Computed values

* MnCdC₂O₆ [R3̄]: PET-OMat-S (machine-learned potential) (remark: without LO-TO splitting) highest-frequency Γ mode without LO–TO splitting 1375 cm^-1
* FeCdSb₂S₂ [Pm]: SevenNet-l3i5 (machine-learned potential) (remark: without LO-TO splitting) highest-frequency Γ mode without LO–TO splitting 289 cm^-1
* CoCu₂Al [R3m]: PET-OMat-S (machine-learned potential) (remark: without LO-TO splitting) highest-frequency Γ mode without LO–TO splitting 326 cm^-1
* ordered Ta₀.₅Nb₀.₅C [P6̄m2]: LDA (remark: without LO-TO splitting) highest-frequency Γ mode without LO–TO splitting 702 cm^-1
* NiSe [P42/mmc], -1.5% uniaxial strain along [001]: PET-OMat-S (machine-learned potential) (remark: without LO-TO splitting) highest-frequency Γ mode without LO–TO splitting 307 cm^-1
* La₂TiRuO₆ [P4/mmm]: PBEsol (remark: without LO-TO splitting) highest-frequency Γ mode without LO–TO splitting 780 cm^-1
* Co2NiCu [Cm]: PET-OMat-S (machine-learned potential) (remark: without LO-TO splitting) highest-frequency Γ mode without LO–TO splitting 285 cm^-1
* cubic HgTe [F4̄3m]: PBE+D3(BJ) (remark: without LO-TO splitting) highest-frequency Γ mode without LO–TO splitting 109 cm^-1 [experiment: HgTe (zinc blende, F-43m): highest zone-centre phonon 116 cm⁻¹ (film, 1.5 K, resonant Raman scattering)]
* CoMnV₂O₇ [C2]: SevenNet-l3i5 (machine-learned potential) (remark: without LO-TO splitting) highest-frequency Γ mode without LO–TO splitting 845 cm^-1
* Ce₂LaO₃ [P3̄m1]: PBEsol (remark: without LO-TO splitting) highest-frequency Γ mode without LO–TO splitting 386 cm^-1
* MgCo₄O₅ [R3m]: MACE-MPA-0 (machine-learned potential) (remark: without LO-TO splitting) highest-frequency Γ mode without LO–TO splitting 501 cm^-1
* ZnS [P6₃mc], in the unit cell of ZnSe: PBEsol (remark: without LO-TO splitting) highest-frequency Γ mode without LO–TO splitting 270 cm^-1 [experiment: unstrained ZnS (F-43m): highest zone-centre phonon 278 cm⁻¹ (at 16 K, by Raman scattering)]
* GeCdZn₄O₆ [Cm]: SevenNet-l3i5 (machine-learned potential) (remark: without LO-TO splitting) highest-frequency Γ mode without LO–TO splitting 542 cm^-1
* GeSSe [P3m1]: LDA (remark: without LO-TO splitting) highest-frequency Γ mode without LO–TO splitting 353 cm^-1
* SrCd2As2 [P-3m1], -1.2% biaxial strain in the (0001) plane: PBEsol (remark: without LO-TO splitting) highest-frequency Γ mode without LO–TO splitting 177 cm^-1
* ordered CdSe₀.₅Te₀.₅ [R3m], +2% biaxial strain parallel to (0001): r²SCAN+rVV10 (remark: without LO-TO splitting) highest-frequency Γ mode without LO–TO splitting 175 cm^-1